DFT results

Formula & Space group & Case & Method & Remark & Calculated minimum direct energy gap [eV] & expt. \\
\hline
alpha-SnO & P4/nmm & - & r²SCAN & doubtful: the gap is so narrow that the bands may be crossed or inverted & 2.167 & smallest direct gap 2.27 eV \\
PbSnO₂(112̄0) & No. 160 & 7.6 Å thick film & HSE06@PBE & - & 2.055 & - \\
AlAs(110) & - & 12.2 Å thick film & HSE06@PBE & - & 2.276 & bulk AlAs (zincblende, F-43m): smallest direct gap 3.14 eV (300 K, transmission) \\
skippenite (Bi₂Se₂Te) & - & two-dimensional structure, 1L & HSE06@PBE & - & 1.833 & bulk Bi2Se2Te (alloy, R-3m): band gap 0.25 eV (ARPES at 10-80 K) \\